DFT results

HSE06 gives rock-salt magnesium monoxide a calculated widest gap in the density of states around E$_F$ of 6.482 eV and a calculated HOMO-LUMO gap of 6.482 eV. When it is measured, the band gap is 7.83 eV (rock salt).
PET-OMat-S+D3(BJ) (machine-learned potential) predicts that a 2D sheet of YBiSSe$_2$ (R3m, No. 160) (2 monolayers) has a cleaving energy of 0.4 J/m^2.
PBEsol predicts that a LaHg$_2$(11-20) slab (P6/mmm, No. 191) (t$_{film}$ = 7.5 Å) has a DOS near E$_F$ (about ±0.2 eV) of 0.899 states/eV per atom.
PBEsol predicts that a Sn dopant on a Ti site (next to 6 N) in Ti$_2$Nb$_2$CN$_3$ (Pmmm, No. 47) (1 out of 8) has a DOS near E$_F$ (about ±0.4 eV) of 0.383 states/eV per atom.
PBE predicts that a rock-salt lithium chloride(1 1 0) slab (t$_{film}$ = 7.2 Å) has an E$_{vac}$ − E$_{CBM}$ of 1.7 eV.
PBEsol predicts that hafnium(IV) silicate (HfSiO$_4$) (Ima2, No. 46) (remark: doubtful: it includes the strain energy of another functional's geometry) has a formation energy from the elements of -3.0 eV/atom. Experimentally, HfSiO4 (I41/amd) has a formation enthalpy of -2050 kJ/mol (powder, 298 K, drop solution calorimetry).
LDA predicts that the (11-20) surface of 9R-ZnS (R3m) (3.7 Å film) has an E$_{vac}$ − E$_{CBM}$ of 3.4 eV. In experiments on ZnS (cubic, F-43m), the electron affinity is 3.9 eV (298 K).
PBE gives the (11-20) surface of GaAlN2 (P3m1) (6.3 Å film) a VBM depth below vacuum of 5.9 eV.
PBEsol predicts that a PdPtGe$_2$(1 0 0) slab (Pmn2$_1$, No. 31) (t$_{film}$ = 3.6 Å) has a specific surface energy of 1.0 J/m^2.
LDA gives the (1 1 0) surface plane of aluminium nitride (AlN) (Fm-3m, No. 225) (t$_{film}$ = 15.7 Å) a calculated minimum vertical band gap of 1.410 eV. Measurements on AlN (F-43m) find a smallest direct gap of 5.93 eV (film, spectroscopic ellipsometry).
r2SCAN gives a neutral vacancy on the Hf sublattice (next to 6 N) in Hf$_5$C$_3$N$_2$ (R-3m, No. 166) (supercell of 30 atoms) an average nearest-neighbor outward relaxation at the defect site of 0.159 angstrom and a maximum atomic displacement in the host lattice of 0.166 angstrom.
SCAN predicts that a ZnSiCl$_6$(10-10) slab (R-3, No. 148) (t$_{film}$ = 5.3 Å) (remark: doubtful: it includes the strain energy of another functional's geometry) has a specific surface energy of -0.2 J/m^2.
PBEsol gives a Ga$_3$P$_2$Sb(11-20) slab (P3m1, No. 156) (t$_{film}$ = 8.0 Å) an E$_{vac}$ − E$_{CBM}$ of 4.1 eV.
HSE06 gives an Al$_2$NP(11-20) slab (P3m1, No. 156) (t$_{film}$ = 5.2 Å) a calculated bandgap of 2.3 eV.
SevenNet-0 (machine-learned potential) gives a FeCoNi(1 1 0) slab (I4mm, No. 107) (t$_{film}$ = 8.7 Å) a specific surface energy of 1.8 J/m^2.
PBE gives a thin film exposing the (110) face of zinc telluride (ZnTe) (thickness: approx. 9 Å) a VBM depth below vacuum of 5.2 eV.